At the GGA-PBEsol level, B2Ba3O12Sn3 (P-62m, No. 189) (remark: without LO-TO splitting) shows a top zone-centre optical mode of 1312 cm^-1.
At the HSE level, CdHg4Se2Te3 (Imm2, No. 44) (-1% biaxial strain in the (010) plane) shows a strain energy of 1.565 meV atom⁻¹ and a mean biaxial stress (tension positive) of -0.755 GPa.
According to optPBE-vdW, NO2 (P-1) (at 8 GPa) (remark: without LO-TO splitting) has a top zone-centre optical mode of 1748 cm^-1. In the lab, NO2 (Im-3) at ambient pressure shows a highest zone-centre phonon of 1724 cm⁻¹ (Raman).
At the LDA level, Ca2PbTe3 (Immm) shows an ω_max(Γ) of the simulation cell of 201.4 cm^-1.
At the OFR2 level, Ca2N2Se (C2/c) (remark: doubtful: it includes the strain energy of another functional's geometry) shows an E_form of -1.17 eV/atom.
At the GW (G0W0 from r2SCAN) level, GaH4InNa2 (Amm2, No. 38) shows a computed smallest direct gap of 2.036 eV.
At the HSE level, Cd2PbS2Te (I-4m2, No. 119) (on the lattice of Cd2HgS2Te) (remark: without LO-TO splitting) shows a top zone-centre optical mode of 278 cm^-1.
At the r²SCAN level, Ag4NiPd (Pmmm, No. 47) (on the lattice of PtPdAg4) shows a DOS within ~0.2 eV of EF of 0.486 states/eV per atom.
According to PET-OMat-S (machine-learned potential), AlGaIn3N5 (R3m, No. 160) (remark: without LO-TO splitting) has a top zone-centre optical mode of 736 cm^-1.
At the LDA level, HfTa3C2N2 (P3m1) shows a DOS within ~0.2 eV of EF of 0.429 states/eV per atom.
According to r2SCAN0, SrO (Pm-3m) has a computed smallest direct gap of 5.427 eV and a total energy with respect to the NaCl-type structure of 384.8 meV atom⁻¹. Experiment gives SrO (NaCl structure, Fm-3m) a smallest direct gap of 5.79 eV (2 K, at X).
According to TASK, Hg2Mn2STe3 (R3m, No. 160) has a magnetic moment per atom of 1.25 μ_B/atom.
According to MACE-MPA-0 (machine-learned potential), AgMoNi2 (Pmm2, No. 25) has a shear modulus (VRH average) of 48.63 GPa, a Young's modulus (Voigt–Reuss–Hill average) of 133.7 GPa, a Poisson's ratio from the Hill-averaged bulk and shear moduli of 0.374, an isotropic aggregate VP of 4.986 km/s, a vt (polycrystal) of 2.235 km/s and a Debye temperature derived from elastic moduli of 313.7 K.
At the LDA level, cubic double perovskite strontium aluminum niobate (+1% biaxial strain in the (110) plane, other dimensions held) shows a strain energy of 2.963 meV atom⁻¹ and a mean biaxial stress (tension positive) of 4.458 GPa.
According to PBEsol+SOC, FrRuF6 (R-3) has a magnetic moment per atom of 0.37 μ_B/atom.
At the r2SCAN+rVV10 level, CoLi2S4Sn (I-42m, No. 121) shows a computed electronic band gap of 1.00 eV. Experiment gives CoLi2S4Sn (monoclinic, Pc) a band gap of 2.42 eV.
According to MS1, Al4N3P (P3m1, No. 156) has a DOS within ~0.2 eV of EF of 0.032 states/eV per atom.
At the HSE level, COZr2 (R-3m, No. 166) shows a Debye temperature derived from elastic moduli of 603.1 K.
According to TPSSh, GaPtV (F-43m, No. 216) has a computed electronic band gap of 0.83 eV.
At the GGA-PBEsol level, Mn2V (I4/mmm, No. 139) shows a Debye temperature derived from elastic moduli of 585.4 K.
According to HISS, Al3CoIr2 (P4/mmm, No. 123) has a magnetic moment per atom of 0.15 μ_B/atom.
According to optPBE-vdW, AlAuHf (P-62m, No. 189) has an E_form of -0.56 eV/atom.
According to PET-OMAD-S (machine-learned potential), rhombohedral BaBiO3 (R-3) (+3.38% shear strain between [1-100] and [0001]) (remark: doubtful: the cells may differ in a second way, such as a distortion that only some of them made, so their differences needn't come from the stated change) has a strain energy of 1.559 meV atom⁻¹ and a shear stress of 1.440 GPa.
According to PET-OMAD-S (machine-learned potential), Al2B3N4P (Imm2, No. 44) has an E_form of -0.86 eV/atom.
At the r²SCAN level, Ge4Pb7Si (P3m1, No. 156) shows a crystallographic density Dx of 7.399 g cm⁻³, a mean nearest-neighbour (NN) spacing of 2.743 Å, an a-axis lattice constant of 4.283 Å, a unit-cell parameter c of 24.99 Å and an average Pb-site bond length (4 nearest neighbors) of 2.950 Å.
At the r2SCAN+D3(BJ) level, hafnium triselenide (HfSe3) (P2_1/m, No. 11) (+0.75% shear strain between [100] and [010]) shows a mean nearest-neighbour (NN) spacing of 2.531 Å, a shortest Hf–neighbor distance in the first coordination shell of 2.706 Å and a maximum distance from Hf to its first-shell neighbors of 2.872 Å.
At the GGA-PBEsol level, ordered Ga0.2Al0.8P (I-4, No. 82) (-0.5% biaxial strain in the (110) plane) shows a mean atomic volume of 20.3 A^3/atom.
At the r²SCAN level, zircon-type bismuth vanadate (+2.25% biaxial strain in the (001) plane) shows a mean atomic volume of 14.8 A^3/atom. Measurements on unstrained BiVO4 (I41/amd) find a volume of 14.63 Å³/atom (diffraction).
At the non-SCC DFTB (tight binding) level, boron nitride (BN) (F-43m, No. 216) (-2.4% uniaxial strain along [001]) shows a mean atomic volume of 6.2 A^3/atom. In the lab, unstrained BN (F-43m) shows a volume of 5.91 Å³/atom (diffraction).
According to PET-MAD-S 1.6 (machine-learned potential), Ca2Ga2In (Immm, No. 71) has a K0 of 42 GPa.
At the GGA-PBEsol level, Sb2Sc3Zr (P-4m2, No. 115) shows an E_form of -0.81 eV/atom.
According to HSE, Al3As6BiGa2 (P3m1, No. 156) has a computed electronic band gap of 0.51 eV.